Computed values

With HSE06, we obtain for Fe₂Ir₃Zn in P4/mmm a density of states within about 0.2 eV of the Fermi energy of 0.443 states/eV per atom, a spin polarization around the Fermi energy of -9.04 % and a highest spin magnetic moment among all atomic sites of 3.453 μB.
With r2SCAN+D3(BJ)+SOC, we obtain for neutral interstitial palladium in YPd₈Ga₄ in C2/m (simulation box of 26 atoms) a density of states within about 0.4 eV of the Fermi energy of 0.361 states/eV per atom.
With r2SCAN, we obtain for the (100) surface of NbRuAu in Cmcm (4.6 Å film) a work function of 4.38 eV.
Calculations on a (010)-oriented In₅N₂P₃ surface in Cm (film thickness 7.8 Å) with r2SCAN+D4 (remark: doubtful: it includes the strain energy of another functional's geometry) yield a γ_surf of 0.86 J/m^2.
Calculations on SrIrZnSn in R3m with r2SCAN yield a lattice parameter a of 4.440 Å and a lattice parameter c of 16.97 Å.
Calculations on a (101̄0)-oriented BaPdAg₂In₄ surface in R3̄m (film thickness 6.7 Å) with HSEsol yield a density of states within about 0.2 eV of the Fermi energy of 0.332 states/eV per atom.
Calculations on Ti₄CoCu₃ in I4mm with PET-OMat-S (machine-learned potential) yield an atomic volume of 14.1 Å^3/atom.
Calculations on a (100)-oriented Hf₂Rh₂Au surface in P4/mbm (film thickness 3.7 Å) with HSE06 yield a density of states within about 0.2 eV of the Fermi energy of 1.018 states/eV per atom.
Calculations on a mercury atom occupying a zinc lattice site (next to 1 Rh, 9 Ti and 4 Zn) in Ti₃RhZn₂ in P4mm (1/8 substitution) with optB86b-vdW (remark: doubtful: it includes the strain energy of another functional's geometry) yield a substitution energy of 0.36 eV.
With LDA, we obtain for a (110)-oriented Zr₂Ni₂GaSb surface in I4̄2d (film thickness 10.5 Å) a work function of 4.09 eV.
Calculations on Mg₂AgAuO₄ in Cmmm with revTPSS (remark: doubtful: it includes the strain energy of another functional's geometry) yield a ΔE_mix vs. Cmmm MgAgO₂ and Cmmm MgAuO₂ of 10.51 meV/atom.
With r2SCAN, we obtain for a (100)-oriented TiPtNiZn surface in I4̄m2 (film thickness 3.8 Å) a γ_surf of 2.05 J/m^2.
With vdW-DF-cx, we obtain for the (100) surface of YSc2N3 in P4/nmm (9.8 Å film) a calculated band gap of 0.54 eV.
Calculations on a gallium atom occupying a tin lattice site (site 4 of 6) in Sn₆Ge₅Si in P3m1 (1/24 substitution) with PBEsol (remark: doubtful: the average over energy may be far from the value at the Fermi level itself, and can even change the other way) yield a density of states within about 0.4 eV of the Fermi energy of 0.169 states/eV per atom.
Calculations on Y₈C₃N in R3̄m with BEEF-vdW yield a density of states within about 0.4 eV of the Fermi energy of 0.796 states/eV per atom.
Calculations on neutral interstitial zirconium in Zr₄As₃ in I4̄3d (simulation box of 28 atoms) with r2SCAN yield a density of states within about 0.4 eV of the Fermi energy of 0.551 states/eV per atom.
With HSE06, we obtain for Zn₇S₄Te₃ in R3m a calculated largest energy gap near the Fermi level of 1.146 eV and a calculated energy of the lowest unoccupied state relative to the highest occupied state of 1.146 eV.
With PBEsol, we obtain for an oxygen atom occupying a nitrogen lattice site (next to 6 Hf) in Hf₃ZrN₂ in P3̄m1 (1/12 substitution) a density of states within about 0.4 eV of the Fermi energy of 0.659 states/eV per atom.
Calculations on URhSn in P-62m with PBEsol yield a ρ of 12.59 g/cc, a mean nearest-neighbor separation of 2.803 Å, a lattice parameter a of 7.213 Å, a lattice parameter c of 4.037 Å and a mean separation ⟨d⟩ between rhodium and its 9 closest neighbors of 2.864 Å. As measured, URhSn (P-62m) has a = 7.358, c = 3.983 Å (85 K, neutron powder diffraction).
With LDA, we obtain for an aluminum atom occupying a lead lattice site (site 2 of 3) in Pb₃Sn₂HgTe₆ in Pm (1/6 substitution) a density of states within about 0.4 eV of the Fermi energy of 0.271 states/eV per atom.
With r2SCAN, we obtain for a scandium atom occupying a zirconium lattice site in HfZrCu₂Sn₄ in P4mm (1/4 substitution) a density of states within about 0.4 eV of the Fermi energy of 0.403 states/eV per atom.
Calculations on the (100) surface of CsCuSe in Cmcm (10.9 Å film) with HSE06 yield a γ_surf of 0.23 J/m^2.
Calculations on CsRbMgFeH₆ in P3m1 with AM05 yield a bulk modulus K of 22 GPa.
With PBEsol, we obtain for a neutral Mn-on-Ca antisite (site 3 of 5) in Ca5MnP4 in Cm (30-atom cell, from the pure elements) (remark: not the ground state) a defect formation enthalpy ΔHf of 2.72 eV.